First-principles data

crystal & symmetry & case & functional & remark & result & measured \\
\hline
Zn$_{4}$RbP$_{3}$ & R$\bar{3}$m, No. 166 & - & r2SCAN meta-GGA & - & formation enthalpy -0.4 eV/atom & - \\
PdPtCaGe$_{2}$ & I$\bar{4}$m2, No. 119 & - & GGA-PBEsol & - & volume per atom 19 Å3/atom & - \\
RbCs$_{3}$OI$_{2}$ & Immm, No. 71 & lattice parameters set to Cs$_{3}$RbOBr$_{2}$ values & DSH & - & calculated lowest direct bandgap 3.784 eV & - \\
RaSrCaFeS6 & F-43m & spins ferromagnetic & GGA-PBEsol & - & volume per atom 23 Å3/atom & - \\
InBi$_{2}$S$_{4}$I & C2/m, No. 12 & under biaxial strain of +1.5% in the (001) plane & r2SCAN meta-GGA & doubtful & harmonic average of the effective mass of holes over crystal directions 0.865 mₑ & - \\
gallium niobate (GaNbO$_{4}$) & C2/m, No. 12 & - & r2SCAN meta-GGA & - & volume per atom 12 Å3/atom & GaNbO4 (C2): volume 12.59 Å³/atom (diffraction) \\
ZnPt$_{4}$Mn & P4/mmm, No. 123 & - & DFT-LDA & not the ground state & density of electronic states g(E) within roughly 0.2 eV on either side of the Fermi level 0.933 states/eV per atom; spin polarization around the Fermi energy 28.97 %; highest spin moment of any atom 3.218 μB & - \\
Ti$_{3}$SiB & Cmcm, No. 63 & - & r2SCAN meta-GGA & doubtful: two programs disagree under PBEsol & lattice parameter a 3.346 Å; b-axis length 10.05 Å & - \\
LaHAt2 & R3m & - & r2SCAN+D3(BJ) & - & formation enthalpy -1.5 eV/atom & - \\
CdLa$_{3}$O$_{4}$ & R$\bar{3}$m, No. 166 & in the Cm3CdO4 lattice & HISS & - & calculated VBM–CBM gap 0.0 eV & - \\
Mg2Cd3Se4Te & Imm2 & - & MACE-MPA-0 (machine-learned potential) & - & volume per atom 30 Å3/atom & - \\
Ga$_{2}$Pt$_{2}$ScIn & P$\bar{3}$m1, No. 164 & at 7.5 GPa & MS-PBEl & doubtful: the cell isn't fully relaxed & calculated VBM–CBM gap 0.0 eV & - \\
NiPd$_{3}$Mn$_{2}$ & C2/m, No. 12 & - & GGA-PBEsol & - & density of electronic states g(E) within roughly 0.2 eV on either side of the Fermi level 0.760 states/eV per atom; spin polarization around the Fermi energy -11.33 %; highest spin moment of any atom 3.625 μB & - \\
HfFr$_{2}$H$_{6}$ & P$\bar{3}$m1, No. 164 & - & HSE06 hybrid DFT & - & lattice parameter a 6.546 Å; cell length c 5.134 Å; mass density 5.496 g/cm^3; average distance from each atom to its closest neighbor 2.258 Å & - \\
Zr$_{3}$VSe$_{5}$Te$_{3}$ & P3m1, No. 156 & lattice parameters set to VPt$_{3}$Se$_{5}$Te$_{3}$ values & HSE06 hybrid DFT & - & magnetization M 0.1 Bohr magnetons per atom & - \\
GaRhZr$_{4}$ & P4/mcc, No. 124 & - & PET-OMat-S (machine-learned potential) & - & volume per atom 20 Å3/atom & - \\